Calculated properties

Cs2ThI6 (Fm-3m), (111) surface, 13.7 Å film by HSE06 → average nearest-neighbor distance ⟨d_NN⟩ 3.302 Å, distance between the top and bottom atomic planes of the slab 10.59 Å, shortest interatomic contact 3.049 Å
GdCuO2, (11-20) thin film, ≈7-Å-thick layer with the outermost Gd substituted by La, indices in the ordered crystal's lattice basis by HSE06 → ionization potential 4.04 eV
Ti5V2C3 (R-3m), O substituting for C (site 1 of 2), 1 in 12 by r2SCAN (remark: doubtful: the cells may differ in a second way, such as a distortion that only some of them made, so their differences needn't come from the stated change) → electronic DOS in a window of about ±0.4 eV centered on the Fermi energy 0.748 states/eV per atom
Mg4NiCu2 (R-3m), (0001) surface, 21.0 Å film by r2SCAN → electronic DOS in a window of about ±0.2 eV centered on the Fermi energy 0.418 states/eV per atom
rhombohedral Ba2PtCu (11-20) (R3m, rhombohedral), 6.7 Å slab by PET-MAD-S 1.6 (machine-learned potential) → γ_surf 0.61 J/m2
AuAg8, (110) thin film, film thickness ~12 Å, {100}-oriented with respect to the parent cubic axes by PBEsol → electronic DOS in a window of about ±0.2 eV centered on the Fermi energy 0.309 states/eV per atom
rhombohedral barium hafnium sulfide (10-10) (R-3c, rhombohedral), 4.1 Å slab by r2SCAN → E_vac − E_CBM 3.51 eV
monoclinic Mg2Hg4S2Te3Se (Cm, monoclinic) by MACE-MPA-0 (machine-learned potential) → bulk modulus B 37 GPa
L21 TaCo2Al, substitutional Au impurity at the Co site (Au_Co), 1/16 substitution by PBEsol+DMFT → largest persistent d-electron local moment in the paramagnet 0.559 μ_B, maximum equal-time d-shell moment 1.476 μ_B
monoclinic Hg6Zn3Cd3Se4Te8 (C2, monoclinic) by PET-MAD-S 1.6 (machine-learned potential) → bulk modulus B 44 GPa
trigonal barium manganese niobate (P-3m1, trigonal), neutral O monovacancy (V_O) (next to 1 Mn and 1 Nb), 30 atoms per supercell by r2SCAN+rVV10 → total magnetic moment per cell 8 μ_B, largest atomic spin magnetic moment 4.272 μ_B
orthorhombic CsKZnSn (Ama2, orthorhombic) by HSE06 → computed lowest direct band-gap energy E_dir 1.142 eV, directional harmonic mean hole mass ⟨1/m_h*⟩⁻¹ 1.296 m_e
KPF6 (R-3) by PBEsol → volume 13.6 Å^3/atom; vs experimental value: KPF6 (Pa-3): volume 14.32 Å³/atom (diffraction)
rhombohedral PtNi2Si3 (R3m, rhombohedral), substitutional Bi impurity at the Si site (Bi_Si) (site 1 of 3), 1/12 substitution by r2SCAN+SOC → energy of substitution 1.82 eV
Ba2Y2O5 (C2/m) by MACE-MPA-0 (machine-learned potential) → formation enthalpy -3.18 eV per atom
tetragonal Pt4Ni3Ga (I4/mmm, tetragonal) by r2SCAN (remark: doubtful) → lowest q = 0 optical phonon frequency ν_opt (minus sign if imaginary) -127.3 cm-1
tetragonal YCoRuGe2 (I-4m2, tetragonal) by HSE06 (remark: doubtful: it includes the strain energy of another functional's geometry) → formation enthalpy -0.63 eV per atom
thortveitite-type indium pyrosilicate, substitutional S impurity at the O site (S_O) (site 3 of 3), 1/28 substitution by r2SCAN → a 6.678 Å, unit cell dimension b 8.760 Å, cell length c 4.742 Å, average distance from the dopant site to its nearest neighbor 2.071 Å, volumetric strain based on volume per atom 2.505 %
Hf6PtSn (Pm-3), Ag substituting for Pt, 1 in 4 by r2SCAN → electronic DOS in a window of about ±0.4 eV centered on the Fermi energy 0.860 states/eV per atom
RbVBr3 (P63/mmc) by r2SCAN → computed maximum bandgap in the neighbourhood of the Fermi energy 1.628 eV, computed HOMO-LUMO energy gap ΔE_HL 1.628 eV
Ru3PtGa4 (R-3m) by r2SCAN → electronic DOS in a window of about ±0.2 eV centered on the Fermi energy 0.273 states/eV per atom
CaPd4Ga6 (P-6m2), Pt substituting for Pd (9-fold site), 1 in 12 by HSE06 → electronic DOS in a window of about ±0.4 eV centered on the Fermi energy 0.302 states/eV per atom
delafossite silver aluminum oxide (R-3m, rhombohedral), substitutional Ni impurity at the Al site (Ni_Al), 14.3% Ni-doped by r2SCAN → total magnetic moment per cell 1 μ_B, largest atomic spin magnetic moment 1.056 μ_B
chalcopyrite silver gallium diselenide, substitutional Nb impurity at the Ga site (Nb_Ga), 1/8 substitution by DD-RSH-CAM (remark: doubtful) → computed maximum bandgap in the neighbourhood of the Fermi energy 0.978 eV; vs experimental value: undoped AgGaSe2 (I-42d): band gap 1.8 eV (powder, optical band gap)